Simulation summary

Formula	Space group	System	Functional	Remark	Result	lab value
theta-Al2O3	C2/m	+1.5% shear strain between [010] and [100]	GGA-PBEsol	-	mean electron mass 0.38 electron masses	-
hexagonal magnesium zinc selenide (MgZnSe2)	P63mc, hexagonal	under biaxial strain of +2.4% in the (0001) plane	LDA	-	volume 24.2 Å³ per atom	-
tetragonal gold indium oxide (AuInO2)	P4/mmm, tetragonal	-	rVV10	-	volume 15.5 Å³ per atom	-
MgSiPAs	R3m	-3% biaxial strain in the (0001) plane	PBE+D3(BJ)	-	density of states within about 0.2 eV of the Fermi level 0.388 states/eV per atom; mean Fermi velocity 4.148 10⁵ m/s; energy relative to the unstrained cell 13.78 meV/atom; mean in-plane stress, positive in tension -3.392 GPa	-
orthorhombic lead strontium titanium oxide (PbSrTi2O6)	Amm2, orthorhombic	-	GGA-PBE	-	computed band gap 2.31 eV	Pb0.5Sr0.5TiO3 (alloy): optical gap 3.55 eV (film)
fluorite-type Al2Cu	Fm-3m	+1% biaxial strain in the (111) plane	WC	-	density of states within about 0.2 eV of the Fermi level 0.284 states/eV per atom; mean Fermi velocity 11.26 10⁵ m/s	-
RbCuF3	Pm-3m	-	optB86b-vdW	-	computed band gap 0.00 eV	-
hexagonal WSTe	P-6m2, hexagonal	under an applied pressure of 1.5 GPa	PBE+D3(BJ)	-	volume 19.9 Å³ per atom	-
tetragonal Hg3SSe2	I-4m2, tetragonal	-	PBE0	doubtful: the run may have ended in a false, metastable or unconverged electronic or spin state	computed band gap 0.33 eV	-
orthorhombic calcium scandium niobium oxide (Ca2ScNbO6)	Pmm2, orthorhombic	-	LDA	doubtful: it includes the strain energy of another functional's geometry	energy of formation -3.36 eV per atom	-
Sb2Te3	-	sheet	PW91	-	electron affinity 4.26 eV	-
trigonal indium gallium aluminum phosphide (InGaAlP3)	P3m1, trigonal	-	GFN1-xTB (tight binding)	-	bulk modulus 71 GPa	-
cubic perovskite rubidium germanium iodide	-	-	r²SCAN	-	energy of formation -0.98 eV per atom	-
NaNbS2	P63/mmc	+3% biaxial strain in the (11-20) plane	CHGNet 0.3.0 (machine-learned potential)	-	energy relative to the unstrained cell 7.340 meV/atom; mean in-plane stress, positive in tension 2.123 GPa	-
orthorhombic indium gallium aluminum arsenide (In2GaAlAs4)	Pmm2, orthorhombic	-	MACE-MPA-0 (machine-learned potential)	without LO-TO splitting	top optical phonon 318 cm⁻¹	-
hexagonal NbMoS2Se2	P-6m2, hexagonal	-	PBE+D3(BJ)	-	density 5.941 g/cm³; mean distance to the nearest neighbour 2.499 Å; lattice constant a 3.277 Å; lattice constant c 12.35 Å; mean distance from the Nb site to its 6 nearest neighbours 2.569 Å	-
rock-salt tin selenide	Fm-3m, cubic	-	LDA	doubtful	elastic Debye temperature 266.3 K	SnSe (orthorhombic Pnma): Debye temperature 206 K (single crystal, calorimetric, heat capacity)
trigonal cadmium zinc sulfide (CdZnS2)	P3m1, trigonal	under biaxial strain of -2% in the (11-20) plane	GGA-PBEsol	-	energy relative to the unstrained cell 6.081 meV/atom; mean in-plane stress, positive in tension -2.033 GPa	-
tetragonal Mn-Fe-Pt compound MnFePt2	I-4m2, tetragonal	[001] axis strained by -1.5%, remaining dimensions unchanged	LDA (VWN)	-	density of states within about 0.2 eV of the Fermi level 0.828 states/eV per atom; mean Fermi velocity 2.827 10⁵ m/s; spin polarisation near the Fermi level 56.45 %; largest spin moment on one atom 3.313 μB	-
rhombohedral indium gallium aluminum sulfide (In2GaAlS6)	R3, rhombohedral	-	MACE-MPA-0 (machine-learned potential)	-	shear modulus (Hill average) 16.91 GPa; Young's modulus (Hill average) 47.01 GPa; elastic constant C11 118.7 GPa; elastic constant C12 71.29 GPa; elastic constant C13 39.34 GPa; elastic constant C33 111.5 GPa	-
hexagonal rubidium bromide	P63/mmc, hexagonal	-	GGA-PBEsol	-	energy relative to the rocksalt structure 50.15 meV/atom	-
Al2PAs	P-4m2	+1.2% biaxial strain in the (001) plane	GGA-PBE	without LO-TO splitting	top optical phonon 397 cm⁻¹	-
ZnAlC	F-43m	-	PBE+D3	without LO-TO splitting	top optical phonon 248 cm⁻¹	-
hexagonal boron nitride	-	under biaxial strain of -3% in the (0001) plane	rev-vdW-DF2	-	volume 8.4 Å³ per atom	unstrained BN (P63/mmc): volume 9.04 Å³/atom (diffraction)